Computed values

In the lab, SiC (P63mc) at ambient pressure shows a volume of 10.34 Å³/atom (diffraction). 2H-SiC (P63mc) (at 6 GPa) was studied in r²SCAN, where its atomic volume equals 10.1 Å³ per atom.
HAlO2 (#31) ((001) in-plane biaxial strain of -1.5%) was studied in GW (G0W0@PBE), where its computed bandgap equals 9.18 eV.
Measurements on ZnSe (F-43m) find a volume of 22.76 Å³/atom (diffraction). Within revPBE+D3, zinc-blende ZnSe (F-43m) is found to have an atomic volume of 22.4 Å³ per atom.
Within GGA-PBEsol, Al2GaP2As (#119) is found to have an enthalpy of formation of -0.46 eV per atom.
B2 RhAl (#221) was studied in GGA-PBEsol, where its atomic volume equals 13.1 Å³ per atom.
ordered CuBr0.25Cl0.75 (#215) was studied in GGA-PBEsol, where its enthalpy of formation equals -0.39 eV per atom.
Within GW (G0W0@PBEsol), K3OI (#221) is found to have a computed bandgap of 2.32 eV.
AgMo (#129) was studied in AM05, where its computed bandgap equals 0.00 eV.
As measured, CoSbS (Pmn21) has a volume of 17.15 Å³/atom (diffraction). Within LDA, CoSbS (#198) is found to have an atomic volume of 15.5 Å³ per atom.
Within GGA-PBEsol, CdZn2SeTe2 (#119) (remark: without LO-TO splitting) is found to have a highest optical phonon frequency at Γ of 195 cm^-1.
In experiments on unstrained NbC (Fm-3m), the band gap is 0 eV (a metal, no gap). Within PBE+SOC, rock-salt NbC (Fm-3m) (+1.6% biaxial strain in the (001) plane) is found to have a computed bandgap of 0.00 eV.
In experiments on Li3Sb (Fm-3m), the smallest direct gap is 3.1 eV (film, optical). Within HSE06@PBE, Li3Sb (Fm-3m) (-1.5% uniaxial strain along [111]) is found to have a computed Eg^dir of 3.053 eV.
Within rev-vdW-DF2, 3R-CaGe2 (#166) is found to have a computed bandgap of 0.00 eV.
nitratine (NaNO3) (under 5 GPa) was studied in SCAN (remark: doubtful), where its conduction-band effective mass equals 2.81 m₀.
Experimentally, unstrained ZnS (P63mc) has a hole mass of 0.49 m_e (in the basal plane, top). Within r²SCAN, wurtzite ZnS (P63mc) (-1% biaxial strain in the (11-20) plane) is found to have a hole eff. mass (directional harmonic avg.) of 0.453 m₀.
Within GGA-PBE, W2CoB2 (#71) (remark: doubtful: it includes the strain energy of another functional's geometry) is found to have an enthalpy of formation of -0.44 eV per atom.